Calculated properties

crystal	space group	case	functional	remark	result	expt.
B2 SiRu	-	biaxial ε_∥ = +0.8%, (001) plane	AM05+SOC	doubtful	density of states within about 0.2 eV of the Fermi level 0.116 states/eV per atom	-
MgCdS₂	R3m	biaxial ε_∥ = +2%, (0001) plane	r²SCAN	-	volume 24.5 Å³ per atom	-
PbS2O5	P21/c	-	GGA-PBE	-	mean electron effective mass 1.89 electron masses	-
PdIn3	Immm	-	GGA-PBEsol	-	density 8.431 g/cm³; mean distance to the nearest neighbour 2.799 Å; lattice constant a 3.068 Å; lattice constant b 4.516 Å; lattice constant c 12.82 Å; mean distance from the Pd site to its 10 nearest neighbours 2.853 Å	-
NaBiZr₂O₆	R3	-	GGA-PBEsol	without LO-TO splitting	highest zone-center phonon frequency 762 cm⁻¹	-
Mg₃Se₂S	Imm2	-	GGA-PBE	-	bulk modulus 49 GPa	-
Zn3P2	Pn-3m	at 12 GPa	PBE+D3(BJ)	-	density of states within about 0.2 eV of the Fermi level 0.107 states/eV per atom	-
Cd2ZnTe3	P-3m1	-	vdW-DF-cx	-	density of states within about 0.2 eV of the Fermi level 0.430 states/eV per atom	-
Zr₂HfO₆	P-3m1	at p = 10 GPa	r²SCAN	-	mean electron effective mass 0.91 electron masses	-
Pb2SSe	-	sheet	LDA	doubtful	electron affinity 3.41 eV	-
GaP	R-3m	-1% biaxial strain in the (11-20) plane	AM05	-	energy relative to the unstrained cell 2.249 meV/atom; mean in-plane stress, positive in tension -1.752 GPa	-
SrPbHf₂O₆	P4/mmm	-	SevenNet-0 (machine-learned potential)	-	formation energy -2.99 eV per atom	-
ZrTiNb₄N₆	C2	-	r²SCAN	-	lattice constant a 5.490 Å; lattice constant b 9.207 Å; lattice constant c 5.382 Å; density 7.630 g/cm³; mean distance to the nearest neighbour 2.158 Å; β of the conventional cell 107.9 °	-
SrEuAl8	Cmmm	-4.5% biaxial strain in the (001) plane	PET-OMat-S (machine-learned potential)	-	energy relative to the unstrained cell 34.34 meV/atom; mean in-plane stress, positive in tension -5.802 GPa	-
bismuth trisulfide	R-3m	-	PBE+D3(BJ)	without LO-TO splitting	highest zone-center phonon frequency 264 cm⁻¹	-
Fe₂CoNi	P4/mmm	-	revTPSS	doubtful	mean Fermi velocity 2.552 10⁵ m/s	-
BaSrRu₂O₆	Amm2	-	AM05	doubtful: it includes the strain energy of another functional's geometry	formation energy -1.79 eV per atom	-
CaSnO₂S	P4/mmm	-	MACE-MPA-0 (machine-learned potential)	-	shear modulus (Hill average) 46.20 GPa; Young's modulus (Hill average) 115.4 GPa; elastic constant C11 253.8 GPa; elastic constant C12 84.92 GPa; elastic constant C13 31.14 GPa; elastic constant C33 63.13 GPa	-
GeSi₆	R3m	[11-20]–[1-100] shear strain: +4.5%	SevenNet-0 (machine-learned potential)	-	energy relative to the unstrained cell 5.904 meV/atom; shear stress 1.975 GPa	-
NbVW₂	Cm	-	WC	doubtful: it includes the strain energy of another functional's geometry	energy relative to the P2/m order with 50% unlike pairs -1.016 meV/atom	-
Li₂MnF₅	C2/c	+1% strain applied along the [010] axis	GGA-PBEsol	not the ground state	volume 10.6 Å³ per atom	unstrained Li2MnF5 (C2/c): volume = 10.62 Å³/atom (diffraction)
BiSbTe₃	-	2D slab, in-plane ε_xx = ε_yy = +1.5%	r²SCAN	-	calculated band gap 0.85 eV	-
zinc-blende aluminium arsenide	F-43m	under uniaxial strain of +1.5% in the [111] direction, other dimensions fixed	GFN1-xTB (tight binding)	-	lowest optical phonon at the zone centre (negative if imaginary) 325.3 cm⁻¹	-
Fe3Co2	Fmmm	+2.25% biaxial strain in the (001) plane, other dimensions held	LDA	-	density of states within about 0.2 eV of the Fermi level 1.230 states/eV per atom; spin polarisation near the Fermi level -45.44 %; largest spin moment on one atom 2.480 μB	-
cupric chloride	Fm-3m	-	MACE-MPA-0 (machine-learned potential)	doubtful: it includes the strain energy of another functional's geometry	energy relative to the P4/mmm structure 286.9 meV/atom	-
Cu₂InGaO₄	P-3m1	[1-100]–[0001] shear strain: +3.38%	SevenNet-l3i5 (machine-learned potential)	-	energy relative to the unstrained cell 1.209 meV/atom; shear stress 0.895 GPa	-
TiSn₃S₈	R-3m	in the HfSn₃S₈ lattice	B3LYP	-	calculated smallest direct gap 1.734 eV	-
CoNi3Si4	Pm	-	GGA-PBEsol	-	density of states at the Fermi level 0.252 states/eV per atom	-
CuZn₂InS₄	I-42m	in the CuZn₂GaS₄ lattice	GGA-PBEsol	-	calculated band gap 1.02 eV	-
YZnIn	Imma	-1.5% strain applied along the [010] axis	GGA-PBEsol	-	density of states within about 0.2 eV of the Fermi level 0.838 states/eV per atom	-
BaAg2SnS4	I222	-	revPBE	-	calculated band gap 0.62 eV	band gap = 1.77 eV (orthorhombic, single crystal)
β-RuTa	-	-	LDA	without LO-TO splitting	highest zone-center phonon frequency 142 cm⁻¹	-